First-principles data

According to LDA, rocksalt CsCl in Fm-3m, No. 225 has a calculated smallest valence-to-conduction band gap at the same k-point of 4.863 eV. Measurements on CsCl (Pm-3m) find a band gap of 8.1 eV.
At the PBEsol level, rocksalt CdS (remark: doubtful: the gap is so narrow that the bands may be crossed or inverted) shows a calculated smallest valence-to-conduction band gap at the same k-point of 1.783 eV. When CdS (P63mc) is measured, the band gap is 2.4 eV (bulk).
At the PBEsol level, B3 ZnO (-1% biaxial strain in the (001) plane) shows a calculated smallest valence-to-conduction band gap at the same k-point of 0.600 eV. Measurements on unstrained ZnO (zinc blende, F-43m) find a band gap of 3.27 eV.
According to PBE0, RbN3 in P4/mmm, No. 123 has a calculated smallest valence-to-conduction band gap at the same k-point of 5.758 eV.
According to GW (G0W0@PBE), LiYSe2 in R-3m has a calculated smallest valence-to-conduction band gap at the same k-point of 3.826 eV.
According to PBEsol, cubic BAs in F-43m, No. 216 (at 10 GPa) has a calculated smallest valence-to-conduction band gap at the same k-point of 3.342 eV. Measurements on BAs (F-43m) at ambient pressure find a smallest direct gap of 4.12 eV (298 K, ellipsometry).
According to GW (G0W0@PBE), antifluorite Li2O (+2% biaxial strain in the (001) plane) has a calculated smallest valence-to-conduction band gap at the same k-point of 7.501 eV.
According to HSE06@PBE, RbYS2 in R-3m, No. 166 (+1.6% biaxial strain in the (0001) plane, other dimensions held) has a calculated smallest valence-to-conduction band gap at the same k-point of 4.070 eV.
At the HSE06@PBE level, cubic ZnTe (+3% uniaxial strain along [111]) shows a calculated smallest valence-to-conduction band gap at the same k-point of 1.997 eV. Experimentally, unstrained ZnTe (F-43m) has a band gap of 2.26 eV.
According to GW (G0W0@PBEsol), Li2ZrN2 in P-3m1, No. 164 (-1.6% biaxial strain in the (0001) plane) has a calculated smallest valence-to-conduction band gap at the same k-point of 3.242 eV.
At the r2SCAN level, zinc-blende GaP in F-43m (-0.5% biaxial strain in the (001) plane) shows a calculated smallest valence-to-conduction band gap at the same k-point of 2.367 eV. Experiment gives unstrained GaP (zincblende, F-43m) a smallest direct gap of 2.78 eV (300 K).
At the HSE06@PBE level, 3R-AgInO2 (at 4 GPa) shows a calculated smallest valence-to-conduction band gap at the same k-point of 2.663 eV. As measured, AgInO2 (3-layer polytype, R-3m) at ambient pressure has a smallest direct gap of 3.0 eV (powder, diffuse reflectance).
According to GW (G0W0@PBE), half-Heusler LiZnP has a calculated smallest valence-to-conduction band gap at the same k-point of 2.437 eV.
According to HSE06@PBE, Al3P2Sb in I-4m2, No. 119 (+0.8% biaxial strain in the (001) plane) has a calculated smallest valence-to-conduction band gap at the same k-point of 1.840 eV.
According to PBE0@PBE, NaCl-type SrS has a calculated smallest valence-to-conduction band gap at the same k-point of 4.701 eV. When it is measured, the smallest direct gap is 4.83 eV (NaCl type, single crystal, 2 K, direct gap at X point).
According to GW (G0W0@PBEsol), ordered Sc0.5Ga0.5N in P-4m2, No. 115 has a calculated smallest valence-to-conduction band gap at the same k-point of 3.782 eV.